Formula & Symmetry & Case & Functional & Remark & Result & experiment \\
\hline
tetragonal Pd1 Zn8 & I4/mmm, tetragonal & - & DFT-r2SCAN & - & formation energy -0.1 eV atom⁻¹ & - \\
tetragonal Al4 Co1 Cu1 Ni2 & P4mm, tetragonal & - & DFT-r2SCAN & - & v$_t$ (polycrystal) 3.822 km s⁻¹; Debye temperature (elastic) 554.1 K & - \\
Pb6SSe4Te & P3m1 & +2.4% biaxial strain in the (0001) plane & r2SCAN50 & - & calculated E$_g$ 2.4 eV & - \\
C4H10N4Se2 & P21/c & - & HSE06+BSE & - & binding energy E$_b$ of the lowest-energy direct exciton 1.262 eV & - \\
monoclinic C1 N1 Nb1 Ta1 & P2$_1$/m, monoclinic & - & DFT-PBEsol & - & volume 11 Å^3/atom & - \\
tetragonal Co1 Cu2 S4 Sn1 & I$\bar{4}$2m, tetragonal & - & DFT-PBEsol & not the ground state & calculated density 4.818 g/cc; average nearest-neighbor distance ⟨d$_{NN}$⟩ 2.253 Å; a 5.342 Å; cell length c 10.46 Å; Co-site bond length averaged over the 4 nearest neighbours 2.203 Å & density = 4.56 g/cm³ (tetragonal, calculated from lattice parameters, X-ray), a = 5.4, c = 10.796 Å (stannite, powder XRD) \\
rhombohedral Cr2 K1 O8 Rb1 Sr1 & R3m, rhombohedral & under biaxial strain of +4.5% in the (0001) plane, other dimensions fixed & DFT-HSE06 & - & calculated E$_g$ 4.5 eV & - \\
rhombohedral Al2 B1 C1 Zr6 & R$\bar{3}$m, rhombohedral & - & DFT-PBEsol & - & volume 19 Å^3/atom & - \\